Simulation summary

We ran HSE06 hybrid DFT on AgTaS3 (Pnma) and found that its theoretical band gap is 1.3 eV.

When Ca<sub>2</sub>PdAu (Amm2) is calculated with r2SCAN meta-GGA, the formation energy is -0.8 eV per atom.

We ran the study of a defect in HSE06 (on r²SCAN's structures) on hydrogen at an interstitial site in ordered Hf<sub>0.5</sub>Ti<sub>0.5</sub>O<sub>2</sub> (P-1) and found that its defect's acceptor level by HSE06, above the valence-band top is 4.80 eV, its defect's deepest level by HSE06, from the nearer band edge is 1.01 eV and its interstitial hydrogen's donor level below the conduction-band bottom, by HSE06 is 1.01 eV.

We ran r²SCAN+rVV10 on AgMg2ZnGaTe5 (C2221) and found that its shear modulus is 16 GPa and its Young's modulus is 43 GPa.

When the (310) facet of W<sub>3</sub>Al (Pm-3n) is calculated with r2SCAN meta-GGA, the surface energy is 3.3 J/m².

We ran r²SCAN+U on Na3CuF6 (Ia-3) (remark: the magnetic order is undecided) and found that its largest atomic moment is 1.23 μB, its magnetisation is 0.09 T and its lead of parallel spins over the best other order is 0.0 meV per magnetic atom.

We ran r2SCAN meta-GGA on Li<sub>8</sub>Al<sub>8</sub>TiO<sub>18</sub> (C2/m) and found that its formation energy is -3.0 eV per atom.

We ran HSEsol on La<sub>15</sub>AuO<sub>24</sub> (I4/m) and found that its volume is 17 Å³ per atom.

When the (0001) facet of Zr<sub>11</sub>N<sub>12</sub> (R-3m) is calculated with r2SCAN meta-GGA, the surface energy is 0.3 J/m².

We ran an estimate of Ce³⁺'s light (PBEsol ΔSCF and a learned potential's force constants, scaled to measurement) on Na<sub>2</sub>LiY<sub>2</sub>B<sub>3</sub>N<sub>6</sub> (Pn-3m) and found that its estimated energy of Ce³⁺'s 5d-4f emission is 2.68 eV.

We ran r2SCAN meta-GGA on the (320) surface of BiP7 (P213) (remark: perhaps lowered by a distortion) and found that its surface energy is 0.3 J/m².

We ran r2SCAN meta-GGA on Ag4Cd2Al3 (P63/mmc) and found that its density is 7.81 g/cm³, its energy above competing phases is 23 meV/atom, its cohesive energy is 2.74 eV/atom and its states at Fermi level is 0.19 per eV per atom.

We ran r2SCAN meta-GGA on the (0001) facet of Y<sub>5</sub>Ge<sub>3</sub> (P6<sub>3</sub>/mcm) and found that its adsorption energy of whole CH4 in r2SCAN is -0.30 eV.

When the (010) facet of In<sub>8</sub>CAs<sub>7</sub>S<sub>31</sub>F (P1) is calculated with r²SCAN+rVV10, the surface energy is 0.3 J/m².

We ran r2SCAN meta-GGA on Cu at infinite dilution in Zr<sub>21</sub>Si<sub>6</sub>C<sub>6</sub>N<sub>22</sub> (P-3m1) and found that its heat of solution of Cu is 2.74 eV, its heat of solution of Cu at saturation is 2.93 eV, its change of volume by one atom of Cu is 10.2 Å³ and its excess of the heat at saturation over that from the element is 0.19 eV.

We ran r2SCAN meta-GGA on Mn2AsTe (P-6m2) and found that its density is 6.22 g/cm³, its energy above competing phases is 124 meV/atom, its cohesive energy is 3.30 eV/atom and its states at Fermi level is 0.41 per eV per atom.

We ran r²SCAN+rVV10 on tantalum diselenide (TaSe<sub>2</sub>) (P-6m2) and found that its formation energy is -0.9 eV per atom.

When the (20-1) facet of BaSrSn<sub>2</sub>Se<sub>4</sub> (P2) is calculated with r²SCAN+rVV10, the surface energy is 0.3 J/m².

We ran r2SCAN meta-GGA on millerite (NiS) (R3m) (no spin) and found that its volume is 14 Å³ per atom. As measured, NiS (R3m) has a volume of 14.02 Å³/atom (diffraction).

We ran r²SCAN+rVV10 on the (110) facet of CuInHfS<sub>4</sub> (P4<sub>1</sub>22) and found that its surface energy is 0.7 J/m².

When MgGa<sub>4</sub>As<sub>2</sub>S<sub>4</sub> (I-42d) is calculated with r²SCAN+rVV10, the bulk modulus is 52 GPa.

When Ba2IrO4 (C2) is calculated with r2SCAN meta-GGA, the bulk modulus is 88 GPa.

When the (310) surface of Cu2Al (Cmcm) is calculated with r2SCAN meta-GGA, the surface energy is 1.5 J/m².

We ran revTPSS on Ni<sub>17</sub>B<sub>8</sub> (Fm-3m) and found that its volume is 9 Å³ per atom.

We ran r2SCAN meta-GGA on the (110) facet of Sr<sub>2</sub>Al<sub>2</sub>O<sub>5</sub> (Ima2) and found that its surface energy is 1.3 J/m².

When ZnAl<sub>6</sub>SiP<sub>8</sub> (P3m1) is calculated with r2SCAN meta-GGA, the density is 2.58 g/cm³, the energy above competing phases is 44 meV/atom and the cohesive energy is 4.04 eV/atom.

When KCa<sub>4</sub>Hg<sub>2</sub>TlC<sub>16</sub> (C2/m) is calculated with r²SCAN+rVV10, the net magnetic moment is 0.0 μB per atom.

We ran r2SCAN meta-GGA on ZnBe<sub>3</sub>Te<sub>4</sub> (P-43m) and found that its electronic permittivity by r2SCAN is 7.11.

When ytterbium(II) chloride (YbCl<sub>2</sub>) (P4<sub>2</sub>/mnm) is calculated with HSE06 hybrid DFT, the theoretical least direct gap is 3.20 eV, the theoretical band gap with spin-orbit coupling is 2.56 eV, the density is 4.52 g/cm³ and the energy above competing phases is -299 meV/atom. In experiments on YbCl2 (SrI2 type, Pbca), the density is 5.299 g/cm³ (298 K, X-ray diffraction).

When Pa<sub>3</sub>HfCu<sub>2</sub>Au<sub>6</sub> (P6/mmm) is calculated with r2SCAN meta-GGA (remark: the magnetic order is undecided), the largest atomic moment is 0.81 μB, the magnetisation is 0.16 T, the size of the spin polarisation at Fermi level is 2 % and the lead of parallel spins over the best other order is 2 meV per magnetic atom.

When Zr<sub>8</sub>Ga<sub>3</sub>C<sub>6</sub> (P2/m) is calculated with r2SCAN meta-GGA, the theoretical band gap is 0.0 eV.

When CsPd<sub>2</sub>Sb<sub>2</sub> (C2/m) is calculated with r2SCAN meta-GGA, the formation energy is -0.6 eV per atom.